Zn2RuSc2 (space group I4/mmm) | AM05 (remark: doubtful) | density of states N(E) averaged over approximately EF ± 0.2 eV: 0.315 states/eV per atom
BeZn4Te5 (space group I-4m2) | SOGGA | mean atomic volume: 26 Å³ per atom
CuAg5 (space group Pmmm) | PBEsol | ΔEf: 0.1 eV per atom
HfSiC2 (space group Pmc21) | SevenNet-0 (machine-learned potential) (remark: doubtful: the cell is unstable against strain in DFT) | Voigt–Reuss–Hill shear modulus: 52.73 GPa | modulus of elasticity (Hill average): 143.8 GPa | νH: 0.363 | isotropic aggregate VP: 5.734 km/s | isotropic aggregate VS: 2.655 km/s | Debye temperature ΘD from the average sound velocity: 380.6 K
PtLa2Se (space group R-3m) | LDA | mean atomic volume: 27 Å³ per atom
InNiYSi2 (space group I-4m2) | mBEEF | ΔEf: -0.3 eV per atom
ZnBr3 (space group C2) | PBEsol | bulk elastic modulus: 5 GPa
Pd7Ir (space group Fm-3m) | PBEsol | electron-phonon resistivity at 300 K: 15 μΩ·cm
AuSbAs (space group P3m1) | PBEsol | mean atomic volume: 21 Å³ per atom
AgBSe2 (space group I-42d) | r²SCAN | conduction-band effective mass: 0.22 m_e
MgCaLi2Cl6 (space group R3) | PBEsol | ΔEf: -2.1 eV per atom
ferroelectric TaLiO3 (space group R3c) | r²SCAN (remark: doubtful: two programs disagree under PBEsol) | isotropic average of the lattice thermal conductivity tensor at 300 K: 6.666 W/(m·K) | 300 K lattice thermal conductivity (LTC) transverse to the c axis: 5.828 W/(m·K) | Tr(κL)/3 at 300 K with zero isotopic mass variance: 6.678 W/(m·K); vs measured: thermal conductivity = 4.4 W/(m K) (298 K), thermal conductivity = 4.4 W/(m K) (trigonal)
Ca2SrBaAs2O (space group I4mm) | MACE-MPA-0 (machine-learned potential) (remark: without LO-TO splitting) | highest optical phonon frequency at Γ: 331 cm^-1
chalcopyrite ZnGeAs2, at 2 GPa | LDA | mean atomic volume: 21 Å³ per atom; vs measured: ZnGeAs2 (I-42d) at ambient pressure: volume = 22.40 Å³/atom (diffraction)
TiN (space group P63/mmc), started as NiAs type | SCAN | density of states N(E) averaged over approximately EF ± 0.2 eV: 0.370 states/eV per atom | average electron speed at the Fermi level: 4.631 10⁵ m/s | energy relative to the rock-salt phase: 229.5 meV atom⁻¹
In3Ga2AlAs6 (space group Pmm2) | rVV10 | calculated band gap: 0.0 eV